First-principles data

According to GGA-PBEsol, Pd5Bi in Cmme (+0.75% uniaxial strain along [100]) has a calculated band gap of 0.0 eV.

At the HSE03 level, AgInTeSe in Pc (P1 ordering, 50% unlike pairs) shows a calculated band gap of 0.5 eV.

According to DD-r²SCANH, C6H8Al2O4 in P-1 has a calculated band gap of 5.3 eV.

At the r²SCAN level, CuGa4MnSe8 in R3m (+4.5% biaxial (0001) strain at constant perpendicular cell length) shows a calculated band gap of 0.0 eV.

At the optB88-vdW level, Nb3Co2NiSi3 in P3m1 (+2% uniaxial strain along [0001], other dimensions held) shows a calculated band gap of 0.0 eV.

At the r²SCAN+D3(BJ) level, Hg3Bi2S2Cl8 in C2/m (+1.6% biaxial (100) strain at constant perpendicular cell length) shows a calculated band gap of 3.3 eV. As measured, unstrained Hg3Bi2S2Cl8 (C2/m) has a band gap of 3.26 eV (optical measurement).

At the r²SCAN+D3(BJ) level, C10H10Br6IN2P in C2/m shows a calculated band gap of 0.8 eV.

At the HSE level, MnCo2In in Fm-3m (lattice fixed to that of MnCo2Al) shows a calculated band gap of 0.0 eV.

At the HSE06@PBE level, Ba2YNbO6 in Fm-3m shows a calculated band gap of 4.9 eV. As measured, it has a band gap of 3.8 eV (powder, diffuse reflectance).

At the DD-RSH-CAM level, C8H6CrS4 in P-1 shows a calculated band gap of 3.7 eV.

According to r²SCAN+rVV10, Al2SSe2 in P-3m1 has a calculated band gap of 0.9 eV.

According to evGW0@r²SCAN, CsAgS3 in C2/c ((001)-plane biaxial strain: +2%) has a calculated band gap of 3.4 eV.